tetragonal Co2AuSn (P4/mmm) by LDA => formation energy 0.1 eV/atom
cubic PuRh3 (Pm-3m), under biaxial strain of +3% in the (110) plane, other dimensions fixed by PBEsol => near-Fermi-level density of states (DOS, window half-width ≈ 0.2 eV) 4.559 states/eV per atom, Fermi-surface average of vF 0.950 10⁵ m/s, strain energy Es 41.50 meV atom⁻¹, average in-plane stress (σxx + σyy)/2 (tensile > 0) 13.53 GPa
orthorhombic TiSiGe (Amm2), (010) plane strained biaxially by +0.75% by HISS => V/N 15 A^3/atom
monoclinic MgZnBiSbN4 (Pc), (001) plane strained biaxially by +2% by r²SCAN => lattice parameter a 5.684 Å, unit-cell edge length b 5.955 Å, unit-cell edge length c 9.080 Å, crystal density 6.602 g/cc, average distance from each atom to its closest neighbor 2.067 Å, shortest center-to-vertex distance in the Sb coordination polyhedron 1.999 Å
tetragonal Sn3CoNi12 (P4/mmm) by vdW-DF2 => net spin moment 0.3 μ_B/atom
tetragonal Sc5InN6 (P4/mmm), (001) plane strained biaxially by -3% by HSEsol => calculated minimum vertical band gap 1.015 eV
orpiment (As2S3), [001] axis strained uniaxially by -3.6% by GW (G0W0@HSE06) => calculated band gap 3.0 eV [measured: unstrained As2S3 (monoclinic alpha (orpiment), P21/c): band gap = 2.7 eV (optical absorption)]
cubic Pt3Au (Pm-3m) by LDA => formation energy 0.1 eV/atom
monoclinic Ag2ZnSiS2Te2 (Pm) by PET-MAD-S 1.6 (machine-learned potential) => polycrystalline shear wave velocity 1.840 km/s, elastic Debye temperature θD 210.5 K
orthorhombic Y2Sc2BiTe3 (Cmmm) by vdW-DF-cx => near-Fermi-level density of states (DOS, window half-width ≈ 0.2 eV) 0.586 states/eV per atom
Sc2C (P-3m1), -0.75% biaxial strain in the (0001) plane by rVV10 => V/N 18 A^3/atom
trigonal Hf2ZrS5Se (P3m1) by PET-OMAD-S+D3(BJ) (machine-learned potential) => lowest zone-centre optic mode frequency (negative when imaginary) 27.20 cm⁻¹
trigonal CuGe4 (P3121) by r²SCAN => formation energy 0.3 eV/atom
tetragonal K2TaAlO6 (I4/mmm) by r²SCAN => lattice parameter a 5.522 Å, unit-cell edge length c 7.811 Å, crystal density 5.329 g/cc, average distance from each atom to its closest neighbor 2.092 Å
B20 CoSi (P213) by HSE06 => modulus of rigidity (Hill average) 134.8 GPa, VRH-averaged elastic modulus E 343.3 GPa, C11 425.1 GPa, C12 166.9 GPa, C44 138.7 GPa, Voigt-Reuss-Hill Poisson ratio ν_VRH 0.274 [measured: C11 = 354.3 GPa (single crystal, 6.5 K, sound velocities), C12 = 133.2 GPa (single crystal, 6.5 K, sound velocities), C44 = 115.9 GPa (single crystal, 300 K)]
double perovskite Ba2MnReO6 by PBE+U => net spin moment 0.4 μ_B/atom [measured: saturation moment per atom = 0.391 μB]
chalcopyrite AgAlS2 by PBEsol => formation energy -0.8 eV/atom
orthorhombic HMnOBr (Pmc21), fixed HMnOCl cell by r²SCAN => largest local magnetic moment (spin contribution) 4.507 μ_B
MnPt2Se6 (C2/m), no spin by LDA => calculated band gap 0.0 eV
orthorhombic Pt3Ag (Pmm2) by HSE06 => formation energy 0.0 eV/atom
orthorhombic LaAlO3 (Imma) by r²SCAN => V/N 11 A^3/atom [measured: LaAlO3 (Pm-3m): volume = 11.11 Å³/atom (diffraction)]
K2Ag (P6/mmm) by HSE06 => formation energy 0.2 eV/atom
Rb2HgRuF6 (Fm-3m) by SevenNet-l3i5 (machine-learned potential) => formation energy -2.0 eV/atom
orthorhombic Li3NbS2Se2 (Cmm2), (100) plane strained biaxially by -1.6% by r²SCAN => V/N 28 A^3/atom